Calculated properties

When zinc orthotitanate (Zn2TiO4) (Pbam, #55) (at the lattice parameters of Zn2HfO4) is calculated with HSE06, the calculated band gap is 3.75 eV. Experimentally, unstrained Zn2TiO4 (cubic inverse spinel, Fd-3m) has an optical gap of 3.56 eV (direct Tauc plot, phase assigned within multiphase powder, diffuse reflectance Tauc plot). We ran HSEsol+SOC on ZnSb2 (Pna21) and found that its calculated band gap is 1.16 eV. We ran HSE06 on Na3ReO4 (I-42m, #121) and found that its calculated band gap is 2.99 eV. When H4ZnO2Br2 (C2/m) is calculated with HLE16, the calculated band gap is 4.97 eV. When TiCu2Ga (Fm-3m, #225) is calculated with LDA, the calculated band gap is 0.00 eV. When ordered Sc0.25Ga0.25Al0.5N (Pmm2, #25) (biaxial ε_∥ = +1%, (001) plane) is calculated with HSE06, the calculated band gap is 3.83 eV. When PbMnF6 (R-3m) is calculated with LDA+U, the calculated band gap is 2.74 eV. We ran GGA-PBEsol on BeAg2SiS4 (I-4) and found that its calculated band gap is 2.15 eV. When Zr2WIn (P4/mmm, #123) is calculated with HSE06, the calculated band gap is 0.00 eV. We ran r²SCAN on SrSb (P6_3/mmc, #194) (at the lattice parameters of CaSb) and found that its calculated band gap is 0.00 eV. When In7P4Sb3 (R3m, #160) is calculated with HSE06, the calculated band gap is 0.00 eV. When CsNdO2 (R-3m, #166) (at p = 4 GPa) is calculated with HSE06, the calculated band gap is 3.12 eV. When Cs3AgAuI (I4/mmm, #139) is calculated with AM05, the calculated band gap is 0.82 eV. We ran PBE0 on α-magnesium hydride and found that its calculated band gap is 5.63 eV. We ran rVV10 on β-GaSe (P63/mmc) (+2% biaxial strain in the (10-10) plane) and found that its calculated band gap is 0.37 eV. Measurements on unstrained GaSe (hexagonal, P63/mmc) find a band gap of 2.04 eV. When MoRuAl (I4mm) is calculated with PBEsol+DMFT, the calculated band gap is 0.00 eV. We ran HISS+SOC on Na2HfSeO6 (R-3, #148) (at the lattice parameters of Na2HfTeO6) and found that its calculated band gap is 4.42 eV. We ran r²SCAN on wurtzite zinc telluride (P6_3mc, #186) (biaxially strained by +1.5% in the (10-10) plane, cell otherwise fixed) and found that its calculated band gap is 1.62 eV. Experiment gives ZnTe (P63mc) a band gap of 2.3 eV (nanostructure, micro-photoluminescence of single nanowires at room temperature). We ran HSE06 on Be2Mg2SeTe3 (P-4m2) (on the lattice of Be2Mg2STe3) and found that its calculated band gap is 2.71 eV. When Sc2Ni2Si (Immm) (-1.5% biaxial strain in the (001) plane) is calculated with HSE06, the calculated band gap is 0.00 eV. We ran HSE06 on Cs3SbTe3 (R3m, #160) and found that its calculated band gap is 2.02 eV. We ran r²SCAN on TiGe (P2_13, #198) (at the lattice parameters of CrGe) and found that its calculated band gap is 0.00 eV. When YHfNi4Ga2 (P-6m2, #187) is calculated with HISS+SOC, the calculated band gap is 0.00 eV. We ran DD-r2SCANH on LaNbO4 (P2/c) and found that its calculated band gap is 5.75 eV. Experimentally, LaNbO4 (monoclinic fergusonite, C2/c) has a band gap of 4.35 eV (powder, UV-vis diffuse reflectance). We ran HSE06 on ordered CaSe0.8Te0.2 (I4/m, #87) (biaxial ε_∥ = -2%, (001) plane) and found that its calculated band gap is 2.73 eV. When orthorhombic CsPbBr3 (Pnma) (+1.2% uniaxial strain along [100]) is calculated with HSE06, the calculated band gap is 3.74 eV. When TlHCl (I4/mmm, #139) is calculated with HSE06, the calculated band gap is 4.35 eV. We ran GGA-PBEsol on zinc aluminum selenide (ZnAl2Se4) (I-42m, #121) and found that its calculated band gap is 2.01 eV. As measured, ZnAl2Se4 (I-4) has a band gap of 3.52 eV (13 K, optical energy gap). When BaMgPd2Cd2 (P-3m1, #164) is calculated with GGA-PBEsol, the calculated band gap is 0.00 eV. When beryllium selenide (BeSe) (P4_2/mnm, #136) is calculated with GW (G₀W₀@HSE06), the calculated band gap is 4.43 eV. Measurements on BeSe (F-43m) find a band gap of 4.0 eV. When ZnGa2SiP4 (I-42m, #121) is calculated with rev-vdW-DF2, the calculated band gap is 1.46 eV. We ran MS1 on TaRu3B (Pm-3m) and found that its calculated band gap is 0.00 eV.